Computed values

HSE06+D3 gives orthorhombic As$_{2}$S$_{3}$ (arsenic trisulfide) (Pnma, orthorhombic) an average volume per atom of 20.3 A^3/atom. As measured, As2S3 (P21/c) has a volume of 23.14 Å³/atom (diffraction).
HSE06 hybrid DFT predicts that pyrochlore Y2Ti2O7 (Fd-3m) (remark: without LO-TO splitting) has a top zone-centre optical mode of 801 cm^-1.
AMSET (on r²SCAN's bands) predicts that CaIn2O4 (Fd-3m) has an electron drift mobility in the photodiode of 192.1 cm2/V·s and a mobility μ$_{p}$ of holes in the photodiode material of 7.3 cm2/V·s.
r²SCAN+rVV10 predicts that rhombohedral SnGe$_{3}$Te$_{4}$ (R3m, rhombohedral) has a bulk elastic modulus of 34 GPa. Experimentally, SnGe3Te4 (alloy, R3m) has a bulk modulus of 34 GPa (resonant ultrasound spectroscopy at room temperature).